First-principles data

Task: estimate the HSE06 result for monoclinic SnPb<sub>3</sub>TeSe<sub>3</sub> (space group Pm).
Answer: calculated band gap 0.56 eV

Q: What does PBE+U give for Li4InVO6 (space group Cm)?
A: The calculated band gap is 2.64 eV.

Q: What does WC give for orthorhombic In<sub>4</sub>AsSb<sub>3</sub> (space group Amm2)?
A: The calculated band gap is 0.00 eV.

Q: What does HSE06@PBE give for the (100) surface of tetragonal MgHg<sub>2</sub>Te<sub>3</sub> (space group I-4m2) (4.6 Å thin film)?
A: The calculated band gap is 2.17 eV.

Task: estimate the HSE06@PBE result for the (11-20) surface of trigonal Al<sub>3</sub>SbAs<sub>2</sub> (space group P3m1) (4.2 Å thin film).
Answer: calculated band gap 2.43 eV

Task: estimate the GW (G₀W₀@PBE) result for tetragonal NaTaO3 (space group P4/mbm).
Answer: calculated band gap 3.52 eV
Experiment gives NaTaO3 (phase not stated) a band gap of 4.0 eV (powder, NiO-loaded photocatalyst).

Q: What does HSE06@PBE give for a sheet of MoSeS (space group C2/m) (2 layers)?
A: The calculated band gap is 1.65 eV.
As measured, MoSeS (Janus 1H monolayer, P3m1) has an optical gap of 1.75 eV (monolayer, 77 K, photoluminescence).

Task: estimate the PBEsol result for tetragonal PtCuTeS (space group I-4m2).
Answer: calculated band gap 0.00 eV

Task: estimate the PBE+D3(BJ) result for HfZrCl8 (space group P2).
Answer: calculated band gap 3.61 eV

Task: estimate the PBEsol result for a thin film exposing the (010) face of TiIrSi<sub>2</sub> (thickness ≈ 9 Å, indices referred to the ordered cell).
Answer: calculated band gap 0.00 eV

Q: What does PBE0@PBE give for hexagonal WMoS<sub>4</sub> (space group P-6m2)?
A: The calculated band gap is 1.94 eV.
Experiment gives WMoS4 (alloy, P63/mmc) a band gap of 1.4 eV (photoluminescence at ambient conditions).

Task: estimate the HSE03 result for Mo₃WSeSTe₆ (space group #6).
Answer: calculated band gap 0.97 eV

Q: What does PBEsol+D3(BJ) give for monoclinic InGaO<sub>3</sub> (space group C2/m)?
A: The calculated band gap is 1.26 eV.
Measurements on it find a band gap of 3.3 eV (β-Ga2O3 type, approximate).

Q: What does WC give for tetragonal SrPbZrTiO<sub>6</sub> (space group P4mm)?
A: The calculated band gap is 1.83 eV.

Q: What does HSE06@PBE give for a freestanding sheet of 3R-molybdenum ditelluride (space group R3m) (3-layer-thick film)?
A: The calculated band gap is 1.27 eV.
When MoTe2 (phase not stated) is measured, the optical gap is 1.1 eV (monolayer, approximate optical transition energy).

Q: What does PBE+D3 give for the (11-20) surface of rhombohedral K<sub>4</sub>ZnP<sub>2</sub> (space group R-3m) (14.2 Å thin film)?
A: The calculated band gap is 0.42 eV.

Q: What does revPBE give for monoclinic In<sub>2</sub>Ga<sub>2</sub>PAs<sub>3</sub> (space group C2) (remark: doubtful: so small a gap may close between the k-points)?
A: The calculated band gap is 0.10 eV.

Task: estimate the PBE0@PBE result for the (100) surface of anhydrite (calcium sulfate) (space group Cmcm) (10.5 Å thin film).
Answer: calculated band gap 8.24 eV

Q: What does optB88-vdW give for Ni2GeSi (space group Pmc21)?
A: The calculated band gap is 0.00 eV.

Q: What does HSE06 give for the (001) surface of monoclinic RbBiO<sub>2</sub> (space group C2/c) (5.0 Å thin film)?
A: The calculated band gap is 3.46 eV.

Task: estimate the SCAN result for the (010) surface of SnGeO4 (space group P21/c) (9.3 Å film).
Answer: calculated band gap 2.22 eV

Q: What does PBE give for monoclinic TaNbW<sub>2</sub>S<sub>5</sub>O<sub>3</sub> (space group Cm)?
A: The calculated band gap is 0.00 eV.

Task: estimate the HSE06@PBE result for tetragonal Ba<sub>2</sub>SrSnHf<sub>4</sub>O<sub>12</sub> (space group I4/mmm).
Answer: calculated band gap 4.68 eV

Task: estimate the PBE result for a freestanding sheet of monoclinic SnMoS<sub>2</sub>Se<sub>2</sub> (space group Pm) (2-layer-thick film).
Answer: calculated band gap 0.00 eV